{"compound": "A-type La2O3", "system": "oxygen-site fluorine (6-fold site), +1% (0001) epitaxial strain, dopant fraction 1/18", "method": "LDA (VWN)", "calculated maximum gap around the Fermi energy [eV]": 3.444, "calculated electronic gap between occupied and empty levels [eV]": 0.000, "expt.": "undoped La2O3 (P-3m1): band gap 6.0 eV (approximate)"}
{"compound": "CdZnGa4O8", "space_group": "F-43m", "method": "mBJ", "calculated maximum gap around the Fermi energy [eV]": 4.055, "calculated electronic gap between occupied and empty levels [eV]": 4.055}
{"compound": "ordered Ge0.25Si0.75", "space_group": "Cm", "system": "silicon-site gallium (site 6 of 9), on 1 of 18 sublattice sites", "method": "DFT-r2SCAN", "calculated maximum gap around the Fermi energy [eV]": 0.431, "calculated electronic gap between occupied and empty levels [eV]": 0.000}
{"compound": "Ge3Si5", "space_group": "Pm", "system": "neutral Xe interstitial, 32-atom cell", "method": "HSE03", "calculated maximum gap around the Fermi energy [eV]": 0.278, "calculated electronic gap between occupied and empty levels [eV]": 0.278}
{"compound": "Cs2PdC2", "space_group": "P-3m1", "system": "carbon-site gallium, on 1 of 12 sublattice sites", "method": "DFT-PBEsol", "calculated maximum gap around the Fermi energy [eV]": 0.902}
{"compound": "wolframite-type ScTaO4", "space_group": "P2/c", "method": "DFT-HSE06", "calculated maximum gap around the Fermi energy [eV]": 5.834, "calculated electronic gap between occupied and empty levels [eV]": 5.834}
{"compound": "PbSnO3", "space_group": "R3c", "system": "neutral lead-on-tin antisite defect, calculated in a cell of 30 atoms", "method": "HSE06@PBE", "calculated maximum gap around the Fermi energy [eV]": 2.257, "calculated electronic gap between occupied and empty levels [eV]": 2.257, "expt.": "undoped PbSnO3 (Fd-3m): band gap 2.8 eV (powder, UV-vis diffuse reflectance)"}
{"compound": "ordered Sc0.6In0.4N", "space_group": "R-3m", "method": "DFT-HSE06", "calculated maximum gap around the Fermi energy [eV]": 2.350, "calculated electronic gap between occupied and empty levels [eV]": 2.350}
{"compound": "wurtzite AlP", "system": "aluminum-site lead, on 1 of 18 sublattice sites", "method": "DFT-r2SCAN", "calculated maximum gap around the Fermi energy [eV]": 0.998, "calculated electronic gap between occupied and empty levels [eV]": 0.000, "expt.": "undoped AlP (zincblende, F-43m): band gap 2.45 eV (298 K, indirect)"}
{"compound": "ordered Mg0.25Cd0.75S", "space_group": "P2_1/m", "method": "DFT-PBEsol", "calculated maximum gap around the Fermi energy [eV]": 0.505, "calculated electronic gap between occupied and empty levels [eV]": 0.505}
{"compound": "MgScAlO4", "space_group": "R3m", "system": "neutral aluminum-on-scandium antisite defect, calculated in a cell of 28 atoms", "method": "DFT-PBE", "calculated maximum gap around the Fermi energy [eV]": 3.595, "calculated electronic gap between occupied and empty levels [eV]": 3.595}
{"compound": "HgZnS2", "space_group": "P63mc", "system": "Se substituting for S (next to 1 Hg and 3 Zn), 1 in 16", "method": "HSE06@PBE", "calculated maximum gap around the Fermi energy [eV]": 1.388, "calculated electronic gap between occupied and empty levels [eV]": 1.388}
{"compound": "Zr2SSe3", "space_group": "Cm", "method": "PBE0@PBE", "calculated maximum gap around the Fermi energy [eV]": 2.039, "calculated electronic gap between occupied and empty levels [eV]": 2.039}
{"compound": "PbSbO2Br", "space_group": "I4mm", "system": "neutral vacancy on the antimony sublattice, calculated in a cell of 25 atoms", "method": "DFT (LDA)", "calculated maximum gap around the Fermi energy [eV]": 2.392, "calculated electronic gap between occupied and empty levels [eV]": 0.000, "expt.": "undoped PbSbO2Br (alloy, I4/mmm): band gap 2.67 eV (UV/Vis diffuse reflectance)"}
{"compound": "Mg2TiSiO6", "space_group": "Cm", "system": "neutral O vacancy (next to 1 Si), 30-atom cell", "method": "mBJ", "remark": "doubtful", "calculated maximum gap around the Fermi energy [eV]": 1.659}
{"compound": "YGaN2", "space_group": "P-4m2", "system": "neutral vacancy on the yttrium sublattice, calculated in a cell of 32 atoms", "method": "DFT-PBEsol", "calculated maximum gap around the Fermi energy [eV]": 0.228, "calculated electronic gap between occupied and empty levels [eV]": 0.074}